1. AgF₆S₁₆Sb in C2/c, #15, at a pressure of 2 GPa: r2SCAN+D3(BJ) V/N 19.3 Å³/atom [expt.: AgF6S16Sb (C2/c) at ambient pressure: volume 21.92 Å³/atom (diffraction)]
2. Ga5AlN2As4 in Cm, -3% uniaxial strain along [001]: GGA-PBEsol elastic strain energy 7.858 meV atom⁻¹, tension-positive uniaxial stress -4.489 GPa
3. Al₂Cs₂SSe₃ in Pm, #6: GGA-PBEsol extinction coefficient at 193 nm 1.720
4. AuCuPd₂Zn in Cmcm, #63: r2SCAN meta-GGA V/N 14.4 Å³/atom
5. CdMg₂SSe₂ in Imm2, #44: HSE06 hybrid DFT calculated electronic band gap 3.08 eV
6. CFe₂SnW in P4/mmm, #123, (001) plane strained biaxially by +2%, remaining dimensions unchanged: DFT-LDA (remark: doubtful) magnetocrystalline anisotropy energy E_MCA (positive favors an easy axis) 0.093 meV atom⁻¹, volumetric magnetocrystalline anisotropy Kmc (positive for easy axis, negative for easy plane) 1.180 MJ/m³
7. Cd5BeS3Se3 in P3m1: r2SCAN+D3(BJ) calculated electronic band gap 1.26 eV
8. HfTi5C4 in P3m1, at 4 GPa: OFR2 V/N 12.3 Å³/atom
9. AsSiTa in P3₁12, #151: mBEEF (remark: doubtful: the average over energy may be far from the value at the Fermi level itself, and can even change the other way) electronic density of states near the Fermi level (within about 0.2 eV) 0.428 states/eV per atom
10. Fe₂Rh₅Si in Pbam, #55: HSE06 hybrid DFT V/N 13.3 Å³/atom
11. cubic GeTe in Fm-3m: HSE06 hybrid DFT (remark: doubtful) calculated electronic band gap 0.46 eV [expt.: GeTe (amorphous): optical gap 0.5 eV (300 K, photon energy where absorption coefficient is 100 cm-1, optical absorption)]
12. ZrGeSi4N8 in I-4: r2SCAN meta-GGA calculated electronic band gap 2.91 eV
13. Nb3Cr5C4 in P4mm, spins alternating (110) planes: GGA-PBEsol electronic density of states near the Fermi level (within about 0.4 eV) 0.596 states/eV per atom, maximum local spin moment 1.498 μ_B, total energy with respect to the ferromagnetically initialized calculation -4.05 meV per Cr atom
14. Ag₅Ti in Cmmm, #65, fixed MnAg₅ cell: DFT-LDA electronic density of states near the Fermi level (within about 0.2 eV) 0.851 states/eV per atom, spin polarisation of the electronic states near the Fermi level 33.30 %, maximum local spin moment 0.807 μ_B
15. ZrVCu2Ga4 in P4mm: r2SCAN meta-GGA electronic density of states near the Fermi level (within about 0.2 eV) 0.511 states/eV per atom, G_Hill 70.08 GPa, modulus of elasticity (Hill average) 176.3 GPa, elastic stiffness constant C11 205.5 GPa, elastic stiffness constant C12 90.96 GPa, elastic stiffness constant C13 83.06 GPa
16. kyanite (Al2SiO5) in P-1, -1.5% uniaxial strain along [010]: GW (G0W0 from HSE06) calculated electronic band gap 9.27 eV [expt.: unstrained Al2SiO5 (kyanite, P-1): band gap 9.4 eV (300 K, normal-incidence specular reflectance)]